Computed values

Compound	Space group	System	Theory	Remark	Result	observed
BiAuNiSn	P3m1	-	PET-OMat-S (machine-learned potential)	-	cell volume per atom 22 Å³/atom	-
SnZn3Hf4O12	Im-3	+1.6% uniaxial strain along [110]	LDA	-	calculated Eg (direct) 3.639 eV	-
PdNiSi	P3m1	-	PBEsol	-	a-axis lattice constant 3.946 angstrom; unit-cell parameter c 5.616 angstrom; ρ_calc 8.472 g cm⁻³; average nearest-neighbor distance 2.348 angstrom; shortest Ni nearest-neighbour distance 2.225 angstrom; maximum first-shell bond length around nickel 2.965 angstrom	-
CuAu-type In0.5Ga0.5P	-	-	PBEsol0	-	calculated Eg (direct) 2.320 eV	In0.5Ga0.5P (alloy, F-43m): band gap = 1.9 eV (298 K, direct, random alloy (disordered Ga/In))
PtPd2NiSi4	P4mm	-3.6% biaxial strain in the (001) plane	PBEsol	-	E_strain 33.16 meV atom⁻¹; avg. in-plane stress (+ = tension) -10.41 GPa	-
LaFeS3	R3m	at 4.5 GPa	PBE	-	electronic density of states near the Fermi level (within about 0.4 eV) 0.658 states/eV per atom; largest atomic spin magnetic moment 2.155 μ_B	-
AuCu3-type LaSn3	-	-	PBE	without LO-TO splitting	highest phonon wavenumber at q = 0 (without LO–TO splitting) 137 cm⁻¹	-
fluorite-type BaCl2	-	-	LDA	-	calculated band-gap energy 5.2 eV	-
LaCrTeO6	P-31m	-	HSE03	-	net magnetic moment μ 0.2 μ_B/atom	-
Li6Ti2VF18	P-3	-	PBE+U	-	enthalpy of formation -3.4 eV per atom	-
AuAlTeSe	Pmm2	at 2 GPa	PBE+D3(BJ)	-	maximum first-shell bond length around tellurium 2.777 angstrom; (V − V0)/V0 -4.903 %	-
HfW3Si8	Cmmm	-	PBE	doubtful: the k-mesh, or the interpolation on it, may be too coarse	electronic density of states near the Fermi level (within about 0.4 eV) 0.227 states/eV per atom	-
Hf2WSiC4	P3m1	at 4 GPa	r2SCAN	-	electronic density of states near the Fermi level (within about 0.2 eV) 0.361 states/eV per atom	-
Nb3V3GaGe	R3	-	r2SCAN	doubtful: it includes the strain energy of another functional's geometry	enthalpy of formation -0.2 eV per atom	-
In6GaPAs6	Imm2	+1.2% shear strain between [010] and [001]	LDA	-	E_strain 0.470 meV atom⁻¹; shear stress component 0.475 GPa	-
ZrNb2MoN4	P2/m	-	LAK	-	calculated band-gap energy 0.0 eV	-
half-Heusler TiCoSb	F-43m	-	GW (G₀W₀@PBEsol)	-	calculated Eg (direct) 2.092 eV	-
InGa3O6	Cm	-1% uniaxial strain along [001]	PET-OMat-S (machine-learned potential)	-	E_strain 0.456 meV atom⁻¹; uniaxial stress σ (positive in tension) -0.940 GPa	-
perovskite KMgF3	-	-	PBEsol	-	ρ_calc 3.153 g cm⁻³; average nearest-neighbor distance 2.159 angstrom; a-axis lattice constant 3.988 angstrom; ⟨d⟩ from the Mg site to its 6 NNs 1.994 angstrom	density = 3.2 g/cm³, a = 3.98 Å (perovskite)
B1 ZrN	-	-	SCAN	-	elastic stiffness coefficient c44 122.5 GPa; VRH Poisson's ratio 0.255; longitudinal wave velocity of the polycrystalline aggregate 8.072 km/s; isotropic aggregate VS 4.631 km/s; elastic Debye temperature θD 668.3 K	C44 = 138 GPa (295 K, neutron scattering), Poisson's ratio = 0.22 (sound velocity), Debye temperature = 515 K (B1, calorimetric, computed per mole of metal atoms, not per mole of all atoms, low-temperature specific heat)
TlSe	Fm-3m	-	PBE	-	electronic density of states near the Fermi level (within about 0.2 eV) 0.582 states/eV per atom; average vF 7.482 10⁵ m/s	-
Pd3AlPb2Cl2	Imm2	-	optB88-vdW	-	enthalpy of formation -0.4 eV per atom	-
TaVSiGe	Pmm2	-	BLYP	-	calculated band-gap energy 0.0 eV	-
Lu2RhCoC2	Pmmm	+1.5% biaxial strain in the (100) plane, other dimensions held	PET-OMat-S (machine-learned potential)	-	E_strain 8.043 meV atom⁻¹; avg. in-plane stress (+ = tension) 5.518 GPa	-